{"formula": "Ta2O5 (tantalum pentoxide)", "sg": "#65", "xc": "r2SCAN+rVV10", "atomic volume [Å³/atom]": 13.7, "experimental value": "Ta2O5 (Pmmm): volume 12.73 Å³/atom (diffraction)"}
{"formula": "Ag1 Te2 Y1", "sg": "#166", "xc": "r2SCAN+rVV10", "atomic volume [Å³/atom]": 28.9}
{"formula": "monoclinic NaSbS2", "sg": "C2/c", "xc": "DFT (r2SCAN)", "atomic volume [Å³/atom]": 24.4, "experimental value": "NaSbS2 (P-1): volume 23.95 Å³/atom (diffraction)"}
{"formula": "Cs2SnBr6 (cesium hexabromostannate)", "sg": "#164", "xc": "r2SCAN+rVV10", "atomic volume [Å³/atom]": 34.8}
{"formula": "CsRbLiBiO4", "sg": "Cmc21", "xc": "DFT (r2SCAN)", "atomic volume [Å³/atom]": 20.5}
{"formula": "Be1 Si1 Zr1", "sg": "#187", "xc": "r2SCAN+rVV10", "atomic volume [Å³/atom]": 14.5}
{"formula": "alpha-ditungsten carbide", "sg": "#164", "xc": "DFT (r2SCAN)", "atomic volume [Å³/atom]": 12.5}
{"formula": "Hg1 Mg1 Pt2", "sg": "#123", "xc": "DFT (r2SCAN)", "atomic volume [Å³/atom]": 16.4}
{"formula": "2H-MoS2", "sg": "P63/mmc", "xc": "vdW-DF-cx", "atomic volume [Å³/atom]": 17.6, "experimental value": "volume 17.73 Å³/atom (diffraction)"}
{"formula": "NaAsF6", "sg": "R-3", "xc": "r2SCAN+rVV10", "atomic volume [Å³/atom]": 12.7}
{"formula": "Rh2 Y1 Zn3", "sg": "#191", "xc": "DFT (r2SCAN)", "atomic volume [Å³/atom]": 16.5}
{"formula": "Cu1 Ga1 Ni5 Te2", "sg": "#107", "xc": "DFT (r2SCAN)", "atomic volume [Å³/atom]": 15.0}